Compound, Space group, Case, Method, Result, experimental value
Li2HfMoO6, #148, -, LDA, atomic volume 10.3 A^3/atom, -
delafossite copper indium oxide, #166, "biaxial ε∥ = -3%, (0001) plane", PET-OMat-S (machine-learned potential), atomic volume 13.7 A^3/atom, unstrained CuInO2 (R-3m): volume = 13.60 Å³/atom (diffraction)
Ba4Ni6MoO16, #42, -, PBE+U, largest local spin magnetic moment μ_spin 2.040 Bohr magnetons, -
Al2PSb, #160, -, PBE, atomic volume 25.3 A^3/atom, -
GeSi7C7Sn, #156, -, MACE-MPA-0 (machine-learned potential), shear modulus (VRH average) 85.98 GPa; VRH-averaged elastic modulus E 218.9 GPa; elastic stiffness constant C11 305.6 GPa; elastic stiffness constant C12 92.13 GPa; elastic stiffness constant C13 97.06 GPa; elastic stiffness constant C33 263.3 GPa, -
GeSi11, Cm, -, MACE-MPA-0 (machine-learned potential), lowest zone-center optical phonon frequency (negative if imaginary) 104.4 cm-1, -
Al2PAs, F-43m, -, PBEsol, ΔE relative to the P-4m2 configuration 1.455 meV atom⁻¹; mh* (harmonic average over directions) 0.278 m_0, -
AlScO3, #221, -, PBEsol, mh* (harmonic average over directions) 0.633 m_0; shear modulus (VRH average) 138.2 GPa; VRH-averaged elastic modulus E 341.3 GPa; elastic stiffness constant C11 416.7 GPa; elastic stiffness constant C12 112.8 GPa, "AlScO3 (perovskite, Pnma): shear modulus = 140 GPa (isotropic aggregate value)"